First-principles data

Formula, Space group, Method, Result, experimental value
AuHf, "P4/nmm, No. 129", DFT-PBE, cell parameter a 3.510 Å; c-axis length 6.367 Å, a = 3.46 Å (TiCu type (B11))
Ti5Si3, P63/mcm, rev-vdW-DF2, cell parameter a 7.443 Å; c-axis length 5.099 Å, "a = 7.465, c = 5.162 Å (Mn5Si3 type (D8_8), exact alloy composition not known)"
TiAg2Cs2S4, "P4_2/mcm, No. 132", rVV10, cell parameter a 6.076 Å; c-axis length 13.630 Å, "a = 6.024, c = 13.566 Å (153 K, diffraction)"
triclinic WCuO4, "P-1, No. 2", BEEF-vdW, cell parameter a 4.913 Å; unit-cell parameter b 4.952 Å; c-axis length 6.130 Å; lattice angle α 86.91 °; lattice angle β 78.71 °; lattice angle γ 85.17 °, "a = 4.709, b = 5.845, c = 4.884 Å (triclinic cuproscheelite, powder x-ray diffraction, on the paper's own axes)"
MoPt2-type Pt2V, "Immm, No. 71", SCAN, cell parameter a 2.699 Å; unit-cell parameter b 3.808 Å; c-axis length 8.295 Å, "a = 2.73, b = 3.8, c = 8.323 Å (diffraction, on the paper's own axes)"
cubic PrH2, -, HSE06+D3, cell parameter a 5.469 Å, a = 5.518 Å
InZr2C MAX phase, -, rev-vdW-DF2, cell parameter a 3.350 Å; c-axis length 15.000 Å, "a = 3.349 Å (powder, X-ray diffraction)"
IrSe2, "Pnma, No. 62", r2SCAN0, cell parameter a 20.909 Å; unit-cell parameter b 3.734 Å; c-axis length 5.934 Å, "a = 20.94, b = 3.74, c = 5.93 Å (diffraction, on the paper's own axes)"
α-Gd, -, DFT-PBEsol, cell parameter a 3.539 Å; c-axis length 5.651 Å, "a = 3.636, c = 5.783 Å (α, hcp)"
orthorhombic CaZrO3, Pnma, PBE+D3, cell parameter a 5.769 Å; unit-cell parameter b 8.008 Å; c-axis length 5.573 Å, "a = 4.02 Å (perovskite, pseudocubic cell, on the paper's own axes)"
InBiBa2S5, "Cmc2_1, No. 36", rev-vdW-DF2, cell parameter a 4.179 Å; unit-cell parameter b 18.317 Å; c-axis length 12.768 Å, "a = 4.253, b = 18.252, c = 12.685 Å (293 K, diffraction, on the paper's own axes)"
Bi4GeTe7, "P-3m1, No. 164", DFT-PBEsol, cell parameter a 4.341 Å; c-axis length 23.679 Å, a = 4.352 Å (hexagonal)
InHg7S6Cl5, "P-1, No. 2", HSEsol, cell parameter a 7.380 Å; unit-cell parameter b 10.555 Å; c-axis length 13.760 Å; lattice angle α 109.49 °; lattice angle β 105.38 °; lattice angle γ 93.31 °, -
NaB3O5, "P2_1/c, No. 14", SCAN, cell parameter a 8.862 Å; unit-cell parameter b 11.062 Å; c-axis length 12.026 Å; lattice angle β 90.33 °, -
VYbO4, "I4_1/amd, No. 141", HSE06+D3, cell parameter a 6.995 Å; c-axis length 6.192 Å, "a = 7.034, c = 6.243 Å (tetragonal)"
YB4, "P4/mbm, No. 127", DFT-PBE, cell parameter a 7.102 Å; c-axis length 4.022 Å, "a = 7.09, c = 4.01 Å (tetragonal D1e)"